Computed values

Formula & Space group & Case & experiment & Method & Remark & Mean atomic volume [A^3/atom] \\
\hline
GaFeCo$_{2}$ & Fm$\bar{3}$m & - & volume = 11.80 Å³/atom (diffraction) & r²SCAN & - & 11.4 \\
titanium monosilicide (TiSi) & Cmcm & - & - & GGA-PBE & - & 17.0 \\
GaInSTe & Fmmm & at 2 gigapascals & - & GGA-PBEsol & doubtful: the k-mesh, or the interpolation on it, may be too coarse & 23.6 \\
Zr$_{3}$Pb$_{2}$BaO$_{9}$ & Amm2 & uniaxial strain ∥ [100]: +3% & - & PET-OMAD-S (machine-learned potential) & - & 14.8 \\
NbTiO$_{4}$ & Cmmm & - & - & PET-MAD-S 1.6 (machine-learned potential) & - & 11.1 \\
Na2Ta2O3S3 & R3 & - & - & GGA-PBEsol & - & 16.1 \\
ZrSi$_{4}$C$_{5}$ & P3m1 & - & - & PET-OMat-S (machine-learned potential) & - & 11.6 \\
Bi$_{8}$CdNi & C222 & - & - & revPBE & - & 31.3 \\
Al$_{2}$NiRu & Cmmm & - & - & PET-MAD-S 1.6 (machine-learned potential) & - & 12.6 \\
WC-type niobium nitride & - & - & volume = 10.44 Å³/atom (diffraction) & GGA-PBEsol & - & 10.7 \\
SnGeSi$_{2}$O$_{8}$ & Imm2 & (100) plane strained biaxially by +1.2% & - & SevenNet-l3i5 (machine-learned potential) & - & 9.7 \\
Si2CGe & Pmn21 & +1.5% biaxial strain in the (001) plane & - & GFN1-xTB (tight binding) & doubtful: it relaxed to a cell whose proportions differ from the given one's by over 8% & 16.7 \\